GaS (space group R-3m) was studied in revPBE0, where its calculated smallest direct gap equals 3.374 eV. Experiment gives GaS (3-layer polytype, R-3m) a band gap of 2.55 eV (film, room-temperature photoluminescence). Within DFT-PBEsol, GaAl2As2Sb (space group Pm) is found to have a calculated smallest direct gap of 0.734 eV. Within HSE12s, NaPbTeF (space group P4/nmm) (at 6 GPa) is found to have a calculated smallest direct gap of 2.042 eV. Within mBJ, ordered Hf0.25Zr0.5Ti0.25O2 (space group P-42m) (+1% biaxial strain in the (100) plane) is found to have a calculated smallest direct gap of 4.445 eV. Within DD-r²SCANH, 4H-SiC (-1.5% biaxial strain in the (11-20) plane) is found to have a calculated smallest direct gap of 4.697 eV. Measurements on unstrained SiC (3C, F-43m) find a smallest direct gap of 6.0 eV (298 K). Within DSH, Ca2Ga4SO7 (space group R3m) is found to have a calculated smallest direct gap of 4.372 eV. Within DFT-PBEsol, ordered Mg0.6Zn0.4S0.6Se0.4 (space group R3m) (-0.75% uniaxial strain along [1-100]) is found to have a calculated smallest direct gap of 1.932 eV. Within DFT-PBEsol, LiBaSF (space group P4/nmm) is found to have a calculated smallest direct gap of 3.528 eV. Within r²SCANh, Be3Zn2SeTe4 (space group R3m) (-2.25% uniaxial strain along [11-20]) is found to have a calculated smallest direct gap of 2.150 eV. Cd2SeTe (space group P-4m2) (-2.25% uniaxial strain along [001], other dimensions held) was studied in DFT (LDA), where its calculated smallest direct gap equals 0.425 eV. Within DD-r²SCANH+SOC, CuCdAlTe3 (space group Cm) is found to have a calculated smallest direct gap of 1.496 eV. BeGaAlTe4 (space group I-4) was studied in DFT-HSE06, where its calculated smallest direct gap equals 2.412 eV. BiSb3S2Te4 (space group R3m) was studied in HISS, where its calculated smallest direct gap equals 0.983 eV. BiAlSe3 (space group R3m) was studied in r²SCANh, where its calculated smallest direct gap equals 1.611 eV. Within MN12-SX, ordered CdS0.2Te0.8 (space group R3m) (+1.6% uniaxial strain along [1-100]) is found to have a calculated smallest direct gap of 1.006 eV. AlWN3 (space group Ama2) was studied in r²SCAN+rVV10, where its calculated smallest direct gap equals 2.204 eV. Within HISS, VMnAl2 (space group F-43m) (-2% uniaxial strain along [110]) is found to have a calculated smallest direct gap of 0.496 eV, an energy relative to the unstrained cell of -6.366 meV/atom and a uniaxial stress, positive in tension of 3.791 GPa. Within DFT-HSE06, CuYTe2 (space group R3m) (on the lattice of CuInTe2) is found to have a calculated smallest direct gap of 1.440 eV. AsTeCl (space group P6_3mc) was studied in GAM, where its calculated smallest direct gap equals 1.152 eV. Al6P5As (space group C222) (+0.8% uniaxial strain along [010]) was studied in WC, where its calculated smallest direct gap equals 1.356 eV. Within DD-r²SCANH, double perovskite Sr2AlNbO6 (+1% biaxial strain in the (110) plane) is found to have a calculated smallest direct gap of 5.386 eV. CaCd2Zn2Te5 (space group R3m) was studied in RS-DDH, where its calculated smallest direct gap equals 1.615 eV. Within DFT-HSE06, cristobalite SiO2 (space group P4_12_12) is found to have a calculated smallest direct gap of 7.509 eV. Experimentally, SiO2 (P42/mnm) has an optical gap of 8.75 eV (single crystal, 290 K, optical absorption threshold). Within DFT-HSE06, AlTaO4 (space group F-43m) is found to have a calculated smallest direct gap of 6.449 eV. Within GW (G₀W₀@r²SCAN), Mg2Cd5STe6 (space group R3m) (+2.4% biaxial strain in the (0001) plane, other dimensions held) is found to have a calculated smallest direct gap of 1.343 eV. Within SOGGA11-X, La3YO8 (space group Cm) (on the lattice of YLu3O8) is found to have a calculated smallest direct gap of 7.746 eV. rock-salt CdS (space group Fm-3m) was studied in HISS, where its calculated smallest direct gap equals 3.493 eV. As measured, CdS (P63mc) has a band gap of 2.4 eV (295 K). Within DFT-HSE06, scheelite-type BaWO4 (space group I41/a) (+1.2% shear strain between [110] and [001]) is found to have a calculated smallest direct gap of 6.464 eV, an energy relative to the unstrained cell of 0.208 meV/atom and a shear stress of 0.328 GPa. Within DFT-PBEsol, BaAl2TiO6 (space group R-3) is found to have a calculated smallest direct gap of 3.333 eV. Within DD-r²SCANH, tetragonal scheelite BiVO4 (space group I41/a) is found to have a calculated smallest direct gap of 3.752 eV. BaSrHf3Se8 (space group Cm) (on the lattice of BaSrHf3S8) was studied in DFT-HSE06, where its calculated smallest direct gap equals 1.841 eV. Ba2TlIO6 (space group R-3) was studied in DFT-HSE06, where its calculated smallest direct gap equals 3.740 eV and its hole mass (harmonic mean over directions) equals 0.943 m_e.